DFT results

[SCAN] TiPd [R-3m, No. 166]: calculated E_gap = 0.0 eV
[LAK] ordered Zr0.75Ti0.25C [Pm-3m, No. 221], lattice parameters set to HfZr3C4 values: calculated E_gap = 0.0 eV
[WC] Sc3AlN4 [R-3m]: calculated E_gap = 0.2 eV
[vdW-DF-cx] MoVS4 [P-6m2, No. 187], under an applied pressure of 1 GPa: calculated E_gap = 0.0 eV
[GW (G0W0@PBEsol)] BaSrTi2O6 [P4/mmm]: calculated E_gap = 3.2 eV [lab value: BaSrTi2O6 (alloy, Pm-3m): band gap 3.46 eV (film, optical absorption edge)]
[GGA-PBEsol] ordered InSe0.75S0.25 [Pm-3m, No. 221], uniaxially strained by -1.5% along [111]: calculated E_gap = 0.0 eV
[GGA-PBEsol] SnHfS2Se2, two-dimensional structure, lattice parameters set to SnGeS2Se2 values: calculated E_gap = 0.0 eV
[GGA-PBEsol] LiAlCl4 (lithium aluminum chloride), two-dimensional structure: calculated E_gap = 4.6 eV
[GGA-PBE] SiO2 [I41/amd]: calculated E_gap = 5.8 eV [lab value: SiO2 (quartz, P3121): band gap 9.0 eV (approximate)]
[rSCAN] ordered Sr0.5Ca0.5HfO3 [Fm-3m, No. 225]: calculated E_gap = 4.3 eV
[HSE06@PBE] Na2BaMgP2O8 [P-3, No. 147]: calculated E_gap = 6.8 eV
[DFT-LDA] Sb2AsClI2 [Pmc21, No. 26]: calculated E_gap = 0.4 eV